Computed values

- BaLaMnFeO6 in P4/nmm: r²SCAN formation energy -2.71 eV atom⁻¹
- ScNiSi in P6̄2m: r²SCAN formation energy -0.80 eV atom⁻¹
- B₂O₃ in Fdd2: TASK calculated TASK band gap indirectness (E_dir − Eg) 0.16 eV
- YCoI in P-3m1: r2SCAN+rVV10 atomic volume 26.4 Å³/atom
- Cu₄SiP₈ in I4₁/a: HSE calculated Eg (direct) 2.10 eV, calculated density 4.12 g cm⁻³, energy above the lowest-energy combination of other phases 0 meV atom⁻¹
- CoBe₃B₂ in P6/mmm: r²SCAN magnetization M 0.09 Bohr magnetons per atom
- TiNiSi in P6̄2m, compare: structure: PBE against the same structure PBE energy relative to the lower-energy structure reported in the trial 39 meV atom⁻¹
- ZnZr2N2Cl4 in Pmm2: r2SCAN+rVV10 calculated bandgap energy 2.40 eV
- Cs3Na2Cl5 in P-4m2: r2SCAN+rVV10 formation energy -2.21 eV atom⁻¹
- BaMg2Sb2 in I4/mmm, compare: structure: LDA against the same structure E − E_ref (LDA, ref: lower-energy structure in the trial report) 33 meV atom⁻¹
- MnGa₄ in Im3̄m: GGA-PBE atomic volume 17.6 Å³/atom
- CeNi₂Ge₂ in I4/mmm: the free ion's multiplets effective magnetic moment of the free f ion at 300 K 2.6 μB
- RaMnO2 in Cmcm: r2SCAN+rVV10 formation energy -2.35 eV atom⁻¹
- Ta₂ReOs in Fm3̄m: r²SCAN magnetization M 0.00 Bohr magnetons per atom
- NiVS2 in P2/c: r²SCAN calculated density 4.89 g cm⁻³, energy above the lowest-energy combination of other phases 57 meV atom⁻¹, cohesive energy Ec 4.69 eV atom⁻¹
- MnPa₂O₆ in Immm: r2SCAN+rVV10 formation energy -3.50 eV atom⁻¹
- Na₂TeI₆ in R3̄: r2SCAN+rVV10 E_exf 11.6 meV/Å^2
- CuFeGaO₄ in C2/c: r²SCAN calculated Eg (direct) 0.78 eV
- (PHClF)(PClF₂) in P1: r²SCAN calculated density 1.78 g cm⁻³, energy above the lowest-energy combination of other phases 100 meV atom⁻¹, cohesive energy Ec 3.26 eV atom⁻¹
- Mg₂Zr₇Pt in P4/mmm: r²SCAN atomic volume 22.2 Å³/atom
- C₈H₆O₄S₂ in P1̄, gap: HSE06, wavelength: 589, thickness: 500: r2SCAN+D4 calculated Kane energy EP of the lowest direct interband transition 0.32 eV
- LiAlSi2O6 in C2: r²SCAN atomic volume 12.7 Å³/atom [measured: LiAlSi2O6 (C2/c): volume = 9.73 Å³/atom (293 K, diffraction)]
- Na₂Mn₃F₁₂ in R3̄: r2SCAN+U atomic volume 12.5 Å³/atom
- Na2AgP in Cmcm: HSEsol magnetization M 0.00 Bohr magnetons per atom